Li6Si2O7 (P-421m): theory against experiment

Volume
- measured: 9.68 Å³/atom (diffraction)
- calculated, HSE06: 9.56 Å³/atom
- calculated, the RPA on the volume (on PBEsol's orbitals): 9.62 Å³/atom
- calculated, r2SCAN: 9.53 Å³/atom
- calculated, r²SCAN+rVV10: 9.44 Å³/atom